* β-plumbic oxide, at 3 GPa: DFT (PBEsol) (remark: without LO-TO splitting) top zone-centre optical mode 640 cm⁻¹; vs experiment: PbO2 (P42/mnm) at ambient pressure: highest zone-centre phonon = 653 cm⁻¹ (Raman)
* fluorite-type mercury difluoride, at 1.5 GPa: MACE-MPA-0 (machine-learned potential) V/N 15.0 Å3/atom; vs experiment: HgF2 (Fm-3m) at ambient pressure: volume = 14.17 Å³/atom (diffraction)
* CuIr in P-6m2, No. 187: DFT-LDA C33 425.6 GPa, C44 66.59 GPa, νH 0.340, longitudinal acoustic velocity (polycrystalline average) 5.021 km s⁻¹, polycrystalline shear wave velocity 2.471 km s⁻¹, Debye temperature derived from elastic moduli 354.0 K
* ScAlN2 in P-4m2, +1% biaxial strain in the (001) plane: DFT (PBEsol) V/N 12.4 Å3/atom
* cubic cadmium monosulfide in F-43m, No. 216, at 4 GPa: DFT (PBEsol) harmonic mean of the directional hole effective masses 0.282 m_e, Voigt–Reuss–Hill shear modulus 14.51 GPa, Hill-averaged Young's modulus 41.05 GPa, C11 89.76 GPa, C12 74.78 GPa; vs experiment: CdS (P63mc) at ambient pressure: hole mass = 0.8 m_e (density-of-states), Young's modulus = 45 GPa; CdS (hexagonal, P63mc) at ambient pressure: shear modulus = 15 GPa (293 K, polycrystal average from single-crystal data)
* zinc-blende AlP in F-43m, +2% biaxial strain in the (001) plane: MACE-MPA-0 (machine-learned potential) strain energy 5.757 meV per atom, mean in-plane normal stress in the tension-positive convention 2.208 GPa
* B2 LuAu in Pm-3m, -1.5% biaxial strain in the (001) plane: PBE+D3(BJ) (remark: doubtful) strain energy 5.160 meV per atom
* rock-salt PbSe in Fm-3m: DFT (PBEsol) a 6.106 Å, density 8.348 g/cm³, mean nearest-neighbour distance 3.053 Å, average distance between Se and its 6 nearest neighbours 3.053 Å; vs experiment: a = 6.122 Å (cubic), density = 8.1 g/cm³ (clausthalite, cubic, single crystal)
* LuRu2Si2 in I4/mmm, No. 139: optB88-vdW DOS within ~0.2 eV of EF 0.500 states/eV per atom
* B1 scandium monophosphide: DFT (PBEsol) νH 0.236, longitudinal acoustic velocity (polycrystalline average) 7.440 km s⁻¹, polycrystalline shear wave velocity 4.373 km s⁻¹, Debye temperature derived from elastic moduli 550.0 K
* dirubidium telluride in Fm-3m, No. 225, on the lattice of K2Te: PBE0 calculated bandgap 3.66 eV; vs experiment: unstrained Rb2Te (phase not stated): band gap = 3.3 eV
* TiNbCN in R3m, No. 160: DFT (PBEsol) a 3.061 Å, c-axis length 15.10 Å, density 6.782 g/cm³, mean nearest-neighbour distance 2.146 Å